* HgAl2Te4 (space group P-42m): r²SCAN electronic permittivity by r2SCAN 8.44
* orthorhombic F9 Rb1 Zr2 (space group Pnma): r2SCAN, of the electrons alone, at long wavelengths refractive index 1.648, birefringence 0.070
* hexagonal Mo1 N4 Rb6 (space group P63mc): HSE theoretical band gap 1.3 eV
* La2Al2Br (space group P63/mmc): GGA-PBEsol magnetic moment 0.0 μB per atom
* wurtzite magnesium selenide: r2SCAN, for one domain at 0 K size of the longitudinal piezoelectric coefficient d along c 10.1 pC/N
* orthorhombic Ag1 Au1 Cl2 (space group Pccm): HSE06 with spin-orbit coupling theoretical band gap 2.5 eV
* tetragonal Ba1 O5 Sr2 Ti1 (space group P4/mmm): r²SCAN theoretical band gap 1.8 eV
* triclinic B1 Li1 O5 U1 (space group P-1): r2SCAN+rVV10 density 5.39 g/cm³, energy above competing phases 44 meV/atom, cohesive energy 6.41 eV/atom
* Cs2BiAuBr6 (space group Fm-3m): r2SCAN+rVV10, averaged at 300 K mean hole mass 0.30 mₑ
* orthorhombic B2 C4 Cs1 (space group Amm2): r²SCAN theoretical band gap 0.0 eV
* RaSn5 (space group P6/mmm): r²SCAN formation energy -0.2 eV per atom
* orthorhombic I1 Lu1 Te1 (space group Pmmn): an optimally tuned hybrid (PBE-based, with a spin-orbit correction) theoretical excess of the least direct gap over the band gap, by the optimally tuned hybrid 0.00 eV
* α-SnS (space group Pnma): a calculation of effective masses (r2SCAN on HSE06's structure, without spin-orbit coupling) hole mass in the lightest direction 0.36 mₑ, hole mass in the heaviest direction 3.77 mₑ, holes' distance to the next band at their edge 0.23 eV, electrons' least distance to the next band, among the states near their edge 0.66 eV, holes' least distance to the next band, among the states near their edge 0.00 eV, mean mass of the heavier carrier in r2SCAN 0.54 mₑ; vs lab value: hole mass 0.95 m_e (orthorhombic, density-of-states)
* hexagonal Bi1 Sr1 (space group P63/mmc): r²SCAN density 6.23 g/cm³, energy above competing phases -12 meV/atom, cohesive energy 3.06 eV/atom, states at Fermi level 0.02 per eV per atom
* trigonal Bi1 Cu2 S4 Y1 (space group P3m1): r²SCAN Debye mean of the sound speeds 2.70 km/s, highest sound speed in any direction 5.00 km/s, lowest sound speed in any direction 1.91 km/s, acoustic impedance of a polycrystal 25.7 MRayl, least lattice thermal conductivity at 300 K by Cahill's model 0.65 W/(m K)
* tetragonal As2 B1 Ga1 (space group I-42d): r²SCAN magnetic moment 0.0 μB per atom
* tetragonal Ga1 N1 Sr1 (space group P4/nmm): PBEsol with the coupling to phonons Sommerfeld coefficient γ 1.65 mJ/(mol K²)
* NaMgSc(CN2)F4 (space group Pnma): HSE06, on the structure from r2SCAN electronic permittivity in HSE06 2.46
* Rb2HfSe3 (space group Cmcm): HSE theoretical least direct gap 2.29 eV
* cubic Al2 Hg1 Se4 (space group Fd-3m): r2SCAN+rVV10, averaged at 300 K mean hole mass 0.55 mₑ
* defect chalcopyrite zinc gallium telluride (space group I-4): HSE theoretical band gap 1.9 eV; vs lab value: band gap 1.35 eV (defect chalcopyrite, 298 K)
* rhombohedral Li4 Mg1 S3 (space group R-3m): r²SCAN magnetic moment 0.0 μB per atom
* LiGeSbTe3 (space group P3m1): r2SCAN+rVV10 lowest optical vibration at Γ 45 cm⁻¹, highest vibration at Γ, with the longitudinal shift 274 cm⁻¹
* ilmenite CdTiO3 (space group R-3): r²SCAN highest vibration at Γ, without the longitudinal shift 693 cm⁻¹, strongest Raman line between 120 and 400 cm⁻¹ 318 cm⁻¹, scattering efficiency of the strongest Raman line between 120 and 400 cm⁻¹ 581.5 10⁻⁹ per cm and steradian, scattering efficiency of all the Raman lines between 120 and 400 cm⁻¹, longitudinal ones aside 1352.2 10⁻⁹ per cm and steradian, share of the strongest Raman line between 120 and 400 cm⁻¹ in the spectrum's area 27 %; vs lab value: highest zone-centre phonon 694 cm⁻¹ (powder, Raman spectroscopy)